Computed values

We ran isotropic Eliashberg theory in r2SCAN on yttrium zirconium nitride (YZrN₂) in R-3m (spin-orbit: if heavy) and found that its r2SCAN-based isotropic Migdal–Eliashberg critical temperature corrected for spin-orbit interaction where applicable is 1.8 K. When zirconium sulfide (Zr₃S₄) in I4₁32 is calculated with DFT-r2SCAN, the net magnetic moment μ is 0.00 μB per atom. When NiAs-type MgTe in P63/mmc (start: r²SCAN) is calculated with GW (G0W0 from r2SCAN), the computed VBM–CBM gap is 2.08 eV. When MgTe (zincblende, F-43m) is measured, the band gap is 3.4 eV (direct, low temperature). We ran DFT-r2SCAN on Gd₂Si₂O₇ in Fd-3m and found that its mean atomic volume is 10.4 Å3/atom. In experiments on Gd2Si2O7 (P-1), the volume is 12.29 Å³/atom (diffraction). When the (10-11) surface of Zr8Tc in R32 is calculated with DFT-r2SCAN (remark: perhaps lowered by a distortion), the γ_surf is 1.36 J/m2. When alpha-MnSe is calculated with r2SCAN+U, quasi-harmonic to first order, the average linear thermal expansion coefficient at 300 K (r2SCAN+U) is 16.9 10⁻⁶/K, the r²SCAN+U average coefficient of linear thermal expansion between 300 and 1000 K is 17.3 10⁻⁶/K, the thermodynamic Grüneisen parameter at 300 K from r2SCAN with a Hubbard U correction is 1.82 and the product of volumetric thermal expansion coefficient and isothermal bulk modulus at 300 K (r2SCAN+U) is 3.54 MPa/K. When BiTeCl in P6₃mc is calculated with HSE06 with spin-orbit coupling where it matters, the CBM effective mass is 0.26 m_e. In experiments on BiTeCl (P63mc), the electron mass is 0.2 m_e (doped, in the basal plane, Shubnikov-de Haas oscillations). When thulium sulfide (Tm₅S₇) in C2/m is calculated with r2SCAN+rVV10 (remark: 4f moments left out), the net magnetic moment μ is 0.00 μB per atom. When zirconium aluminum silicide (Zr₂Al₅Si) in P2₁/m is calculated with phonons alone in r2SCAN, at 300 K, the electronic mean free path ℓ at T = 300 K from r²SCAN, with any spin–orbit coupling correction included is 17.9 nm and the phonon contribution to the electrical resistivity at 300 K is 13.13 μΩ·cm. We ran DFT-HSE06 on Ga₂GeO₅ in C2/m (temperature: 300) and found that its c-axis κ_l at T = 300 K obtained by solving the BTE at the HSE06 level is 10.93 W m-1 K-1. We ran DFT-r2SCAN on Mn₂Fe₃Ni₃ intermetallic in Pmm2 and found that its max. atomic moment is 3.72 μB, its saturation magnetic polarisation J_s is 2.28 T, its magnitude of the spin polarization at the Fermi level is 50 % and its energy advantage of parallel spin alignment over the best alternative arrangement is 34 meV per magnetic atom. We ran r2SCAN+U on SrPbMn₂Si₂O₉ in Pca2₁ and found that its shear elastic modulus is 48 GPa and its tensile modulus is 122 GPa. We ran r2SCAN+rVV10 on Tm₃As₂S₃ in I4/mmm and found that its crystal density is 7.61 g/cm3 and its density of states at the Fermi level is 0.153 per eV per atom. We ran r2SCAN, quasi-harmonic to first order on calcium iridium silicide (CaIr₆Si₄) in P-6m2 and found that its r²SCAN orientation-averaged coefficient of linear thermal expansion at 300 K is 6.9 10⁻⁶/K, its average linear thermal expansion coefficient from 300 to 1000 K calculated with r2SCAN is 7.5 10⁻⁶/K, its r2SCAN Grüneisen parameter γ at 300 K is 1.98 and its isochoric temperature derivative of pressure at 300 K from r2SCAN is 5.05 MPa/K. We ran r2SCAN+rVV10 on the (110) surface of CdSb2 in I4122 (remark: may be polar) and found that its γ_surf is 0.72 J/m2. When HgGaGeSi₄As₃ in P1 is calculated with G0W0 from r2SCAN (with r2SCAN's spin-orbit coupling added), the computed lowest direct G₀W₀ quasiparticle gap including SOC is 1.62 eV and the lowest direct bandgap relative to the fundamental bandgap (one-shot GW with spin-orbit interaction) is 0.30 eV. We ran DFT-r2SCAN on thorium copper phosphide (ThCu₂P₂) in P-3m1 and found that its shear elastic modulus is 43.7 GPa and its tensile modulus is 117 GPa. When Ba₂OS in R-3m is calculated with r2SCAN+rVV10, the ΔE_f is -2.55 eV per atom. We ran r2SCAN, from the optical spectrum on copper aluminum germanide (Cu₉Al₃Ge) in P6₃/m and found that its Drude plasma frequency is 6.07 eV. When magnesium titanium oxide (MgTi₅O₈) in F-43m is calculated with DFT-r2SCAN, the mean atomic volume is 10.9 Å3/atom. When Li₃MgNiO₂F₃ in I4mm is calculated with harmonic phonons (r2SCAN, with PBEsol+U's Born charges), the lowest zone-center optical phonon frequency from r2SCAN (imaginary modes shown as negative) is 137 cm⁻¹, the largest vibrational wavenumber at the Brillouin-zone centre (r2SCAN, LO shift omitted) is 614 cm⁻¹, the min. cell-doubling phonon freq. (r2SCAN, imaginary as negative) is 61 cm⁻¹, the r2SCAN most negative phonon frequency (0 if no imaginary modes) is 0 cm⁻¹, the highest phonon frequency calculated with r2SCAN is 674 cm⁻¹ and the mean vibrational frequency from the r²SCAN functional is 338 cm⁻¹. We ran DFT-r2SCAN on lanthanum yttrium tungsten boride (La₃YW₄B₁₆) in Pm and found that its ΔE_f is -0.52 eV per atom. We ran DFT-r2SCAN on SrHgB₂O₅ in P-1 (gap: HSE06, wavelength: 589, thickness: 500) and found that its computed Kane energy parameter of the lowest vertical band-to-band transition is 0.00 eV. We ran r2SCAN, harmonic on cesium sodium actinium fluoride (Cs₂NaAcF₆) in Fm-3m (element: F) and found that its lowest zone-center optical phonon frequency from r2SCAN (imaginary modes shown as negative) is -36 cm⁻¹, its largest vibrational wavenumber at the Brillouin-zone centre (r2SCAN, LO shift omitted) is 447 cm⁻¹, its min. cell-doubling phonon freq. (r2SCAN, imaginary as negative) is -23 cm⁻¹, its r2SCAN most negative phonon frequency (0 if no imaginary modes) is -36 cm⁻¹ and its highest phonon frequency calculated with r2SCAN is 447 cm⁻¹. We ran DFT-r2SCAN on potassium iron sulfide (K₅Fe₈S₁₀) in I4/m and found that its mean atomic volume is 20.8 Å3/atom. We ran DFT-HSE06 on BeSi₂CN₂ in I-4m2 and found that its net magnetic moment μ is 0.00 μB per atom. We ran DFT-HSE06 on PbLa2Ti4O12 in Amm2 and found that its computed VBM–CBM gap is 3.50 eV. We ran an optimally tuned hybrid (PBE-based) on Tl₂Si₂O₅ in Pbcn and found that its tuned percentage of short-range HF exchange is 52.3 % and its quadratic spread of the Wannier function used to tune the functional is 2.02 Å². We ran DFT-HSE06 on actinium silicide (Ac₄Si₃) in I-43d and found that its crystal density is 7.17 g/cm3 and its signed distance to the hull of all other phases (positive above) is -30 meV atom⁻¹. We ran DFT-r2SCAN on the (1 0 1) surface plane of Sr₂CaGe₂N₂ in P2₁/m and found that its γ_surf is 0.89 J/m2. We ran DFT-r2SCAN on Ti₂Ge₂N₅ in P-3m1 and found that its net magnetic moment μ is 0.00 μB per atom. We ran r2SCAN, harmonic on zirconium vanadium oxide (ZrV₂O₇) in Pa-3 and found that its lowest zone-center optical phonon frequency from r2SCAN (imaginary modes shown as negative) is 50 cm⁻¹, its largest vibrational wavenumber at the Brillouin-zone centre (r2SCAN, LO shift omitted) is 1046 cm⁻¹, its min. cell-doubling phonon freq. (r2SCAN, imaginary as negative) is 10 cm⁻¹, its r2SCAN most negative phonon frequency (0 if no imaginary modes) is 0 cm⁻¹, its highest phonon frequency calculated with r2SCAN is 1047 cm⁻¹ and its mean vibrational frequency from the r²SCAN functional is 388 cm⁻¹. Measurements on ZrV2O7 (Pa-3) find a highest zone-centre phonon of 1023 cm⁻¹ (powder, 295 K, Raman).